compound & space group & observed & functional & ⟨ħω_p⟩ [eV] \\
\hline
Ni$_{20}$Ti$_3$P$_6$ & Fm-3m & - & r2SCAN, from the Fermi surface & 1.53 \\
copper monoselenide (CuSe) & F-43m & - & r2SCAN, from the Fermi surface & 5.82 \\
Al$_9$Co$_3$Pr$_2$ & Cmcm & - & r2SCAN, from the Fermi surface & 2.49 \\
Sc4Pd & I4/mmm & - & r2SCAN+rVV10, from the Fermi surface & 2.60 \\
Zr$_2$Hf$_3$C$_2$ & P3m1 & - & r2SCAN, from the Fermi surface & 2.75 \\
ordered Cu$_2$Ga$_{2.5}$Al$_{0.5}$ & P-3m1 & - & r2SCAN, from the Fermi surface & 7.21 \\
AlB2-type beryllium diboride & - & - & r2SCAN, from the Fermi surface & 9.81 \\
AlCu$_3$ & I4/mmm & - & r2SCAN, from the Fermi surface & 8.70 \\
Be$_2$Cu$_6$Si$_3$ & Ibam & - & r2SCAN, from the Fermi surface & 4.38 \\
1T-tantalum(IV) sulfide & - & TaS2 (P63/mmc): plasma energy 2.98 eV (roughly, in the basal plane, from the integrated optical conductivity, on a single crystal) & r2SCAN, from the Fermi surface & 4.81 \\
GaYH$_2$ & Cmcm & - & r2SCAN+rVV10, from the Fermi surface & 4.49 \\
Rb2KBi3O9 & P4/mmm & - & r2SCAN, from the Fermi surface & 2.47 \\